First-principles data

intermetallic Ti6SnPb (Pm-3), SL with (m, n) = (1, 1) / r2SCAN / average volume per atom: 18.1 Å3/atom
gadolinium zinc silicide (GdZn2Si2) (I4/mmm) / PBEsol / average volume per atom: 17.0 Å3/atom
C15 NbCr2 (Fd-3m) / SevenNet-l3i5 (machine-learned potential) / average volume per atom: 14.0 Å3/atom; vs lab value: volume 14.13 Å³/atom (diffraction)
intermetallic MgCoNiIn (F-43m) / PBEsol / average volume per atom: 14.0 Å3/atom
cadmium germanium nitride (I-42d) / TM / average volume per atom: 13.1 Å3/atom
yttrium tantalum sulfide (YTaS4) (P2/m) / r2SCAN+D3(BJ) / average volume per atom: 22.9 Å3/atom
intermetallic AgAuCu4 (Amm2), SL with (m, n) = (1, 1) / MACE-MPA-0 (machine-learned potential) / average volume per atom: 14.1 Å3/atom
gold indium antimonide (AuIn4Sb) (R-3m) / r2SCAN / average volume per atom: 27.4 Å3/atom
rubidium aluminum sulfide (RbAlS2) (Ama2) / PBEsol / average volume per atom: 30.8 Å3/atom
intermetallic MoPdPt (Cmmm), SL with (m, n) = (1, 1) / r2SCAN / average volume per atom: 15.1 Å3/atom
Zr2Mn2GaGeC2 (P-6m2), 1 + 1 superlattice / r2SCAN (remark: doubtful) / average volume per atom: 14.6 Å3/atom
ScTiAu2 (Pmm2), 3 + 3 superlattice / PBEsol / average volume per atom: 17.6 Å3/atom
intermetallic Ti2MoRu4Ag (P4/mmm) / PBEsol / average volume per atom: 14.5 Å3/atom
intermetallic CrFePt2 (Pmm2) / r2SCAN (remark: not the ground state) / average volume per atom: 14.6 Å3/atom
ordered Ba2Zn0.5Cd0.5 (P4/mmm), SL with (m, n) = (1, 1) / PBEsol / average volume per atom: 41.9 Å3/atom
PNBr2 (Cmc21) / rev-vdW-DF2 / average volume per atom: 27.5 Å3/atom; vs lab value: PNBr2 (Pnma): volume 26.63 Å³/atom (diffraction)
intermetallic Ta5VPdAu (Pmm2), SL with (m, n) = (1, 1) / r2SCAN / average volume per atom: 17.0 Å3/atom
dizirconium silicide (I4/mcm) / PBEsol / average volume per atom: 18.8 Å3/atom; vs lab value: volume 19.39 Å³/atom (diffraction)
ordered ZnSe0.5S0.5 (P4/mmm), SL with (m, n) = (1, 1) / r2SCAN / average volume per atom: 17.5 Å3/atom
intermetallic Sc2HfIn (P4/mmm) / HISS / average volume per atom: 23.0 Å3/atom
ordered PdAl0.5Ga0.5 (P4/mmm), SL with (m, n) = (2, 2) / r2SCAN / average volume per atom: 14.4 Å3/atom
hafnium zirconium titanium nitride (HfZrTiN) (Cm), SL with (m, n) = (2, 2) / PBEsol / average volume per atom: 16.0 Å3/atom
intermetallic Pt2Rh2CuAl3 (Pmm2), SL with (m, n) = (2, 2) / MACE-MPA-0 (machine-learned potential) / average volume per atom: 13.9 Å3/atom
B2 VRu (Pm-3m) / PET-OMat-S (machine-learned potential) / average volume per atom: 13.6 Å3/atom; vs lab value: volume 13.50 Å³/atom (diffraction)
intermetallic Cu5Pt5InPb (Pmm2), SL with (m, n) = (2, 2) / PBEsol / average volume per atom: 14.7 Å3/atom
intermetallic ZrTiNb4Cd2 (P-4m2), SL with (m, n) = (1, 1) / HISS / average volume per atom: 18.7 Å3/atom
CsRb3Pt2Bi2Sb2 (Amm2), SL with (m, n) = (1, 1) / PET-OMat-S (machine-learned potential) / average volume per atom: 39.8 Å3/atom
intermetallic TaNbWAl (P4mm), SL with (m, n) = (3, 3) / PET-MAD-S 1.6 (machine-learned potential) / average volume per atom: 16.8 Å3/atom
intermetallic La2CoNi (P-6m2), SL with (m, n) = (4, 4) / MACE-MPA-0 (machine-learned potential) / average volume per atom: 22.9 Å3/atom
erbium vanadium sulfide (ErVS4) (I4_1/amd) / SevenNet-l3i5 (machine-learned potential) / average volume per atom: 24.1 Å3/atom
Ti6ZnSn (P4/mmm), 2 + 2 superlattice / r2SCAN / average volume per atom: 17.0 Å3/atom
Mg2Cd4AlGa (Amm2), 1 + 1 superlattice / PBEsol / average volume per atom: 20.1 Å3/atom